Calculations on an In atom occupying a Mn lattice site (InMn) in Tl₂MnSnCl₆ (R3̄) (substitution level 1/4) with PBEsol+DMFT (remark: not the ground state) yield a highest long-lived on-site d-electron moment in the paramagnetic (PM) phase of 4.848 μ_B and a max. d-shell μ_inst of 4.864 μ_B.
Calculations on the Ga₅PAs₃Sb (112̄0) surface (R3m) (6.1 Å slab) with hybrid DFT (HSE06) yield an ionisation energy of 5.40 eV.
Calculations on Ru₄CoAl₅ (P4/mmm) with MACE-MPA-0 (machine-learned potential) yield an elastic stiffness constant C44 of 117.0 GPa, an isotropic Poisson ratio (VRH) of 0.241, a polycrystalline longitudinal sound velocity of 6.801 km s⁻¹, a S-wave velocity of the polycrystalline material of 3.972 km s⁻¹ and a θD from elastic constants of 554.3 K.
With hybrid DFT (HSE06), we obtain for neutral antisite Mg on the Hf sublattice (MgHf) in Mg₃Hf₂TaN₆ (C2/m) (36 atoms per supercell) a near-Fermi-level density of states (DOS, window half-width ≈ 0.4 eV) of 0.078 states/eV per atom.
Calculations on CaCuAuSiSe₄ (C2) with SOGGA yield a max. Γ phonon freq. (computed cell) of 406.8 cm^-1.
With BLYP, we obtain for AuGeAs₂ (I4̄2d) a near-Fermi-level density of states (DOS, window half-width ≈ 0.4 eV) of 0.412 states/eV per atom.
Calculations on a neutral S monovacancy (VS) (site 1 of 2) in Cd₂OS (Cm) (32 atoms per supercell) with RS-DDH yield a calculated maximum bandgap in the neighbourhood of the Fermi energy of 1.899 eV and a calculated energy gap between occupied and unoccupied states of 1.899 eV.
With PBEsol+SOC, we obtain for D03 Fe₃Al a near-Fermi-level density of states (DOS, window half-width ≈ 0.4 eV) of 0.999 states/eV per atom, a largest atomic spin magnetic moment of 2.394 μ_B and a max. abs. orbital moment on a single atom of 0.073 μ_B. Experiment gives it an ordered moment of 1.5 μB (for Fe).
Calculations on a Mn atom occupying an Ag lattice site (MnAg) (3-fold site) in Ag₅Bi₂O₆ (P3̄1m) (substitution level 1/15) with hybrid DFT (HSE06) yield a substitution energy of -3.61 eV.
Calculations on the (101) surface of Hf3Mn2Pd (P4/mmm) (9.0 Å film) with MS-B86bl (remark: doubtful: it includes the strain energy of another functional's geometry) yield a surface energy per unit area of 2.06 J/m2.
With DFT (r2SCAN), we obtain for the Mg₄SnSb (101) surface (P4/mmm) (15.7 Å slab) a near-Fermi-level density of states (DOS, window half-width ≈ 0.2 eV) of 0.415 states/eV per atom.
Calculations on Mg₂Ge₃O₈ (C2/m) with AK13 (remark: doubtful) yield a hole conductivity effective mass (directional harmonic mean) of 3.241 m_e.
With hybrid DFT (HSE06), we obtain for Ti₃Co₅B₂ (P4/mbm) a near-Fermi-level density of states (DOS, window half-width ≈ 0.4 eV) of 0.299 states/eV per atom.
With optPBE-vdW, we obtain for tetragonal CuCr₂O₄ (I4₁/amd) a near-Fermi-level density of states (DOS, window half-width ≈ 0.4 eV) of 0.554 states/eV per atom, a degree of spin polarisation around EF of 98.12 % and a largest atomic spin magnetic moment of 2.588 μ_B. In experiments on it, the ordered moment is 2.61 μB (for Cr, the total of its ferrimagnetic and antiferromagnetic components, at 2 K, by neutron diffraction, on a powder).
With TM, we obtain for neutral H at an interstitial site (Hᵢ) in Ca₂RhN₂ (I4/mmm) (25-atom host supercell, chemical potentials taken from the elemental phases) (remark: doubtful: it includes the strain energy of another functional's geometry) an energy of formation of -0.30 eV.
Calculations on a neutral P monovacancy (VP) (site 2 of 2) in GaAl₆P₃As₄ (P1̄) (28 atoms per supercell) with DFT (r2SCAN) yield an average outward displacement of the defect's nearest neighbors of 0.258 Å and a largest displacement magnitude among host-lattice atoms of 0.322 Å.